Calculated properties

gallium vanadate (GaVO4) in Cmmm, no. 65, P = 5 GPa
functional: DFT (PBEsol)
mean atomic volume: 9.6 Å³/atom

dinickel germanide (Ni2Ge) in P6_3/mmc, no. 194, P = 4.5 GPa
functional: MACE-MPA-0 (machine-learned potential)
mean atomic volume: 11.6 Å³/atom

Pb4 S1 Se1 Te2 in P3m1, no. 156
functional: MACE-MPA-0 (machine-learned potential)
mean atomic volume: 40.2 Å³/atom

La1 N2 Y1 in C2/m, no. 12
functional: WC
mean atomic volume: 16.4 Å³/atom

CrW2CN2 in Amm2, +0.5% uniaxial strain along [100]
functional: DFT (PBEsol)
mean atomic volume: 9.5 Å³/atom

Bi2 Fe1 O6 Sc1 in R3, no. 146, +0.75% biaxial strain parallel to (0001)
functional: PET-OMat-S (machine-learned potential)
remark: not the ground state
mean atomic volume: 13.6 Å³/atom

Ca1 Ni5 in P6/mmm, no. 191
functional: CHGNet 0.3.0 (machine-learned potential)
mean atomic volume: 13.6 Å³/atom

C4 Pb1 Si4 Sn1 in P3m1, no. 156
functional: rev-vdW-DF2
mean atomic volume: 14.9 Å³/atom

18R-zinc sulfide in R3m, no. 160, +1.5% biaxial strain parallel to (0001)
functional: PET-MAD-S 1.6 (machine-learned potential)
mean atomic volume: 20.0 Å³/atom
lab value: unstrained ZnS (16-layer polytype, P63mc): volume = 19.78 Å³/atom (diffraction)

Bi1 Pb1 in P-6m2, no. 187
functional: TPSS
mean atomic volume: 31.0 Å³/atom

cesium silver antimony bromide (Cs2AgSbBr6) in P4/mmm, no. 123, P4/mmm site ordering, fraction of unlike pairs = 67%
functional: DFT (PBEsol)
mean atomic volume: 34.1 Å³/atom

tetragonal germanium disulfide in I-42d, no. 122
functional: r2SCAN+D3(BJ)
mean atomic volume: 23.3 Å³/atom
lab value: volume = 22.88 Å³/atom (diffraction)

Cl3 Fe2 N3 Sc2 in P-6m2, no. 187
functional: SevenNet-l3i5 (machine-learned potential)
remark: not the ground state
mean atomic volume: 14.7 Å³/atom

barium zinc oxysulfide (BaZnOS) in Cmcm, no. 63
functional: DFT (r2SCAN)
mean atomic volume: 19.5 Å³/atom
lab value: volume = 19.47 Å³/atom (240 K, diffraction)

W3TaS6Se2 in Imm2
functional: rev-vdW-DF2
mean atomic volume: 19.1 Å³/atom

W3Ge2Si4 in Fmm2, -0.8% biaxial strain in the (010) plane
functional: DFT (r2SCAN)
mean atomic volume: 13.8 Å³/atom

Ge1 Si5 in I-4m2, no. 119
functional: GFN1-xTB (tight binding)
mean atomic volume: 22.3 Å³/atom

W2Mo in Fmmm, +1.5% uniaxial strain along [100]
functional: PET-OMat-S (machine-learned potential)
mean atomic volume: 16.2 Å³/atom

beta-lead dioxide
functional: DFT (PBE)
mean atomic volume: 14.8 Å³/atom
lab value: volume = 13.88 Å³/atom (diffraction)

O6 Sr2 Ti1 Zr1 in Fm-3m, no. 225, -3% strain applied along the [001] axis
functional: DFT (PBE)
mean atomic volume: 13.1 Å³/atom

Ga2AlAsSb2 in P3m1
functional: DFT (LDA)
mean atomic volume: 26.2 Å³/atom

aluminum chloride (AlCl3) in C2/m, no. 12
functional: PBEsol+D3
mean atomic volume: 20.9 Å³/atom
lab value: volume = 22.09 Å³/atom (diffraction)

As2 In3 P1 in I-4m2, no. 119
functional: DFT (LDA)
mean atomic volume: 26.9 Å³/atom

Ca2 O6 Ti1 V1 in P4/mmm, no. 123, P = 4.5 GPa
functional: DFT (PBEsol)
mean atomic volume: 10.7 Å³/atom